When rock-salt SnTe in Fm-3m is calculated with DFT (PBEsol) (remark: without LO-TO splitting), the highest Γ-point phonon frequency is 35 cm⁻¹. Experimentally, it has a zone-centre TO phonon of 3.2 meV (rock salt, 4 K). When CMoTi in P3m1, no. 156 is calculated with DFT (PBEsol) (remark: without LO-TO splitting), the highest Γ-point phonon frequency is 674 cm⁻¹. We ran GFN1-xTB (tight binding) on c-boron nitride (-4.5% biaxial strain in the (001) plane) (remark: without LO-TO splitting) and found that its highest Γ-point phonon frequency is 1091 cm⁻¹. As measured, unstrained BN (zinc blende, F-43m) has a highest zone-centre phonon of 1055 cm⁻¹ (UV Raman). When rock-salt KCl in Fm-3m (at 8 GPa) is calculated with DFT (PBEsol) (remark: without LO-TO splitting), the highest Γ-point phonon frequency is 229 cm⁻¹. When KCl (Fm-3m) at ambient pressure is measured, the highest zone-centre phonon is 145.4 cm⁻¹. We ran AM05 on fluorite-type PtAl2 in Fm-3m (at 3 GPa) (remark: without LO-TO splitting) and found that its highest Γ-point phonon frequency is 316 cm⁻¹. We ran DFT (PBEsol) on rhombohedral aluminum carbide (remark: without LO-TO splitting) and found that its highest Γ-point phonon frequency is 860 cm⁻¹. Measurements on it find a highest zone-centre phonon of 864 cm⁻¹ (the highest of six Raman-active modes, at room temperature, by Raman spectroscopy, on a powder). We ran EAM (force field) on α-zirconium (at 1.5 GPa) (remark: without LO-TO splitting) and found that its highest Γ-point phonon frequency is 182 cm⁻¹. We ran PET-MAD-S 1.6 (machine-learned potential) on SiTaV in P3m1, no. 156 (remark: without LO-TO splitting) and found that its highest Γ-point phonon frequency is 395 cm⁻¹. When rutile tin dioxide in P42/mnm, no. 136 (+1% uniaxial strain along [001], other dimensions held) is calculated with DFT (PBEsol) (remark: without LO-TO splitting), the highest Γ-point phonon frequency is 722 cm⁻¹. Experiment gives unstrained SnO2 (rutile, P42/mnm) a highest zone-centre phonon of 782 cm⁻¹ (single crystal, B2g, Raman active). When C (carbon) in Fd-3m, no. 227 is calculated with PET-OMAD-S (machine-learned potential) (remark: without LO-TO splitting), the highest Γ-point phonon frequency is 1272 cm⁻¹. Experiment gives it a highest zone-centre phonon of 1332 cm⁻¹ (diamond, single crystal, T2g, Raman). When Ti in P6/mmm is calculated with DFT (PBEsol) (remark: without LO-TO splitting), the highest Γ-point phonon frequency is 223 cm⁻¹. When AlCNb in R3m, no. 160 is calculated with PET-MAD-S 1.6 (machine-learned potential) (remark: without LO-TO splitting), the highest Γ-point phonon frequency is 623 cm⁻¹. We ran PET-OMAD-S (machine-learned potential) on Al4PAs3 in I-42m (remark: without LO-TO splitting) and found that its highest Γ-point phonon frequency is 401 cm⁻¹. When C2Cs2Pd in P-3m1, no. 164 is calculated with PET-OMAD-S (machine-learned potential) (remark: without LO-TO splitting), the highest Γ-point phonon frequency is 1821 cm⁻¹. When C2Cs2Pd (P-3m1) is measured, the highest zone-centre phonon is 1841 cm⁻¹ (powder, Raman). When α-quartz silica in P3121, no. 152 is calculated with DFT (PBEsol) (remark: without LO-TO splitting), the highest Γ-point phonon frequency is 1132 cm⁻¹. Measurements on it find a highest zone-centre phonon of 1157 cm⁻¹ (1.5 K, infrared reflectivity fit). When KI in Fm-3m is calculated with DFT-LDA (remark: without LO-TO splitting), the highest Γ-point phonon frequency is 115 cm⁻¹. Measurements on KI (Fm-3m) find a highest zone-centre phonon of 101 cm⁻¹ (film, far-infrared transmission). When HfN2Zr in P4/mmm, no. 123 (on the lattice of HfZrC2) is calculated with DFT (PBEsol) (remark: without LO-TO splitting), the highest Γ-point phonon frequency is 447 cm⁻¹. We ran DFT (PBEsol) on NaCl-type strontium telluride (remark: without LO-TO splitting) and found that its highest Γ-point phonon frequency is 120 cm⁻¹. We ran MACE-MPA-0 (machine-learned potential) on TaTiNbN3 in I4mm (remark: without LO-TO splitting) and found that its highest Γ-point phonon frequency is 528 cm⁻¹. When rock-salt PbSe in Fm-3m is calculated with DFT (PBE) (remark: without LO-TO splitting), the highest Γ-point phonon frequency is 38 cm⁻¹. Experiment gives PbSe (Fm-3m) a zone-centre TO phonon of 44 cm⁻¹ (NaCl type, 77 K). When Mo3Ag in Pm-3n is calculated with PET-OMat-S (machine-learned potential) (remark: without LO-TO splitting), the highest Γ-point phonon frequency is 226 cm⁻¹. When hexagonal Li3P in P63/mmc (+2% biaxial strain in the (0001) plane) is calculated with DFT (PBEsol) (remark: without LO-TO splitting), the highest Γ-point phonon frequency is 492 cm⁻¹. When wurtzite ZnTe in P63mc (+0.8% uniaxial strain along [0001]) is calculated with DFT (PBEsol) (remark: without LO-TO splitting), the highest Γ-point phonon frequency is 184 cm⁻¹. When unstrained ZnTe (zinc blende, F-43m) is measured, the highest zone-centre phonon is 177 cm⁻¹ (single crystal, 300 K, off-resonance Raman). When B1 cesium chloride is calculated with DFT (PBEsol) (remark: without LO-TO splitting), the highest Γ-point phonon frequency is 98 cm⁻¹. Experiment gives CsCl (Pm-3m) a highest zone-centre phonon of 101 cm⁻¹ (film, far-infrared transmission).